Simulation summary

Task: estimate the r²SCAN+rVV10 result for triclinic C12H12CuN2O2S (space group P-1).
Answer: formation enthalpy -0.11 eV/atom

Task: estimate the r²SCAN+rVV10 result for monoclinic Cs4LaI7 (space group C2/m).
Answer: formation enthalpy -1.74 eV/atom

Q: What does r2SCAN give for trigonal Sc3AsP2 (space group P-3m1)?
A: The formation enthalpy is -1.66 eV/atom.

Task: estimate the r2SCAN result for cubic RbPu3F10 (space group Fm-3m).
Answer: formation enthalpy -3.97 eV/atom

Task: estimate the r2SCAN result for HoPt2In (space group P63/mmc).
Answer: formation enthalpy -1.10 eV/atom

Q: What does r2SCAN give for orthorhombic MgCuAl4 (space group Cmcm)?
A: The formation enthalpy is -0.08 eV/atom.

Q: What does r2SCAN give for InGa2Sn (space group Cmcm)?
A: The formation enthalpy is 0.11 eV/atom.

Task: estimate the r2SCAN result for orthorhombic CaRhPdAl5 (space group Imm2).
Answer: formation enthalpy -0.68 eV/atom

Task: estimate the r2SCAN result for orthorhombic TaNb2Sb (space group Ama2).
Answer: formation enthalpy -0.30 eV/atom

Q: What does r²SCAN+rVV10 give for monoclinic CoTa2S6 (space group C2/m)?
A: The formation enthalpy is -0.93 eV/atom.

Task: estimate the r²SCAN+rVV10 result for monoclinic HgAs2S4 (space group C2/m).
Answer: formation enthalpy -0.13 eV/atom

Q: What does r2SCAN give for orthorhombic BaTeO3 (space group Pnma)?
A: The formation enthalpy is -2.09 eV/atom.

Q: What does r²SCAN+rVV10 give for monoclinic FeCrSe4 (space group C2/m)?
A: The formation enthalpy is -0.47 eV/atom.

Q: What does r²SCAN+rVV10 give for monoclinic Y3Se2S2 (space group C2/m)?
A: The formation enthalpy is -2.30 eV/atom.

Q: What does r2SCAN give for tetragonal CaCo2GeAs (space group I4mm)?
A: The formation enthalpy is -0.51 eV/atom.

Q: What does r2SCAN give for orthorhombic Ti2NbIr5 (space group Pbam)?
A: The formation enthalpy is -0.76 eV/atom.

Q: What does r²SCAN+U give for Na4CoRh3O8 (space group R-3m)?
A: The formation enthalpy is -1.44 eV/atom.

Q: What does r2SCAN give for monoclinic Y8C4Bi (space group C2/m)?
A: The formation enthalpy is -0.47 eV/atom.

Task: estimate the r2SCAN result for monoclinic Y4SbPS2 (space group P2/m).
Answer: formation enthalpy -1.93 eV/atom

Q: What does r2SCAN give for monoclinic Cu2Au6Ge (space group C2/m)?
A: The formation enthalpy is 0.05 eV/atom.

Q: What does r2SCAN give for trigonal Ag2PdF6 (space group P-31m)?
A: The formation enthalpy is -1.44 eV/atom.

Task: estimate the r²SCAN+rVV10 result for H5IO6 (space group P21/c).
Answer: formation enthalpy -0.73 eV/atom
In the lab, H5IO6 (P21/c) shows a formation enthalpy of -762 kJ/mol (monoclinic).

Task: estimate the r²SCAN+U result for SrCa7Mn7TiO24 (space group R3m).
Answer: formation enthalpy -2.61 eV/atom

Task: estimate the r2SCAN result for orthorhombic ScMnGe (space group Pnma).
Answer: formation enthalpy -0.69 eV/atom

Q: What does r²SCAN+rVV10 give for monoclinic Rb3Th2PuSe6 (space group C2/m)?
A: The formation enthalpy is -1.81 eV/atom.

Q: What does r2SCAN give for orthorhombic MgPdPtAu (space group Pmmm)?
A: The formation enthalpy is -0.55 eV/atom.

Task: estimate the r²SCAN+rVV10 result for monoclinic Cs5USe5 (space group C2/m).
Answer: formation enthalpy -1.38 eV/atom

Q: What does r2SCAN give for MgAg5Ga6 (space group C2/m)?
A: The formation enthalpy is 0.03 eV/atom.

Q: What does r²SCAN+U give for monoclinic Ba5Cr3O13 (space group P21)?
A: The formation enthalpy is -2.65 eV/atom.

Task: estimate the r2SCAN result for tetragonal MgMn3C (space group P4mm).
Answer: formation enthalpy -0.06 eV/atom

Q: What does r2SCAN give for SrCaAg6 (space group Pmm2)?
A: The formation enthalpy is -0.17 eV/atom.

Q: What does r2SCAN give for orthorhombic Li13Si4 (space group Pbam)?
A: The formation enthalpy is -0.27 eV/atom.
Measurements on it find a formation enthalpy of -416.5 kJ/mol (powder, 298 K).